DFT results

The (001) surface of Li-Al compound Li9Al4 (space group C2/m, No. 12) (10.3 Å thin film) was studied in r²SCAN+D3(BJ), where its theoretical band gap equals 0.00 eV.
A sheet of WSSe (space group P-3m1) (2 layers) was studied in HSE06@PBE, where its theoretical band gap equals 1.58 eV. Experiment gives WSSe (P3m1) an optical gap of 1.89 eV (film, 1 layer, 4 K, reflectance contrast and photoluminescence).
A thin (111)-oriented layer of Zr-Cd compound Zr3Cd (roughly 8 angstroms thick) was studied in PBEsol, where its theoretical band gap equals 0.00 eV.
The (110) surface of Pb-Li-Sn compound PbLi2Sn (space group Fm-3m, No. 225) (5.0 Å thin film) was studied in PBEsol, where its theoretical band gap equals 0.00 eV.
The (11-20) surface of beta-cuprous chloride (5.6 Å thin film) was studied in HSE06, where its theoretical band gap equals 3.70 eV. As measured, bulk CuCl (sphalerite, F-43m) has a band gap of 3.4 eV (4.2 K, direct).
Within HSEsol, Sc8AlGaN10 (space group R-3m) is found to have a theoretical band gap of 1.03 eV.
The (010) surface of NaAgH2F4 (space group C2/m) (5.3 Å film) was studied in HSEsol, where its theoretical band gap equals 4.78 eV.
Within PBEsol, a 2D form of boron nitride (space group P-6m2, No. 187) (4L) is found to have a theoretical band gap of 4.25 eV. Measurements on BN (P-6m2) find an optical gap of 5.83 eV (film, 1 layer, UV-vis absorption).
Within r2SCAN, ordered Al0.25In0.75As (space group P-43m, No. 215) is found to have a theoretical band gap of 0.73 eV.
The (010) surface of In2GaAl2As5 (space group Cm) (6.2 Å film) was studied in LDA, where its theoretical band gap equals 0.31 eV.
Within GW (G0W0 from PBEsol), 3C-silicon carbide (space group F-43m, No. 216) is found to have a theoretical band gap of 2.22 eV. In the lab, SiC (F-43m) shows a band gap of 2.2 eV (3C, bulk).
MoSTe (space group P63mc, No. 186) was studied in LDA, where its theoretical band gap equals 0.28 eV.
Within PBE, Ga4In2As3N3 (space group Cm, No. 8) is found to have a theoretical band gap of 0.00 eV.
The (100) surface of ordered In0.5Ga0.5S (space group Pmn21, No. 31) (3.8 Å thin film) was studied in HSEsol, where its theoretical band gap equals 1.85 eV.
zinc-blende boron arsenide was studied in r²SCAN+D3(BJ), where its theoretical band gap equals 1.36 eV. In the lab, it shows a band gap of 1.83 eV (zincblende, single crystal, UV-Vis transmission).
The (111) surface of antifluorite Li2Se (space group Fm-3m) (17.4 Å film) was studied in r2SCAN, where its theoretical band gap equals 3.68 eV.
SrZn2PSb (space group P3m1) was studied in PBEsol, where its theoretical band gap equals 0.00 eV.
Li2BiNbO6 (space group R-3) was studied in vdW-DF-cx, where its theoretical band gap equals 1.49 eV.
The (001) surface of galena (lead(II) sulfide) (5.9 Å thin film) was studied in HSE06@PBE, where its theoretical band gap equals 2.30 eV. In the lab, bulk PbS (Fm-3m) shows a band gap of 0.41 eV (direct).
Within HSE06@PBE, silicon dioxide (space group C2221, No. 20) is found to have a theoretical band gap of 7.52 eV. Experiment gives SiO2 (phase not stated) a band gap of 9.0 eV (indirect).
The (100) surface of Al3As2Sb (space group Imm2, No. 44) (4.1 Å thin film) was studied in PBEsol+D3(BJ), where its theoretical band gap equals 1.76 eV.
A 2D form of indium monoselenide (space group R3m, No. 160) (3L) was studied in revPBE+D3(BJ), where its theoretical band gap equals 0.89 eV. Experimentally, InSe (layered, R3m) has a band gap of 1.25 eV (few layers, 300 K, photocurrent spectroscopy).
Within HSE06@PBE, α-gallium(III) oxide (space group R-3c, No. 167) is found to have a theoretical band gap of 4.40 eV. Experimentally, it has a band gap of 5.1 eV (α, corundum).
Within LDA, a 2D form of BiCaS2F (space group P4/nmm, No. 129) (1L nanosheet) is found to have a theoretical band gap of 0.69 eV.
Within HSEsol, the (110) surface of chalcopyrite CdGeAs2 (space group I-42d) (16.8 Å film) is found to have a theoretical band gap of 1.12 eV. In experiments on bulk CdGeAs2 (I-42d), the band gap is 0.57 eV.
Within PBEsol, Al2Ga4P5N (space group C2, No. 5) is found to have a theoretical band gap of 0.87 eV.
Within r2SCAN, a sheet of WTeSe (remark: doubtful: so small a gap may close between the k-points) is found to have a theoretical band gap of 0.05 eV.
Within r2SCAN, a sheet of WTe2 (space group Pmn21) (1 layer) is found to have a theoretical band gap of 0.00 eV. Experimentally, WTe2 (1T' monolayer, Pmn21) has a band gap of 0.06 eV (monolayer, film, doped, ARPES).
A 2D form of arsenic selenide (space group C2/m, No. 12) (2L) was studied in PBE, where its theoretical band gap equals 0.73 eV. Experiment gives bulk As2Se3 (amorphous) an optical gap of 1.7 eV (optical absorption edge).
The (100) surface of lithium iron arsenide (space group P4/nmm, No. 129) (5.7 Å thin film) was studied in r2SCAN, where its theoretical band gap equals 0.00 eV.
Within optB86b-vdW, a 2D form of Mo2WS3Se3 (space group Cm, No. 8) (2L) is found to have a theoretical band gap of 1.11 eV.
A 2D form of romarchite (stannous oxide) (1L nanosheet) was studied in LDA, where its theoretical band gap equals 2.99 eV. Experimentally, SnO (P4/nmm) has an optical gap of 4.2 eV (nanostructure, 1 layer, electron energy-loss onset).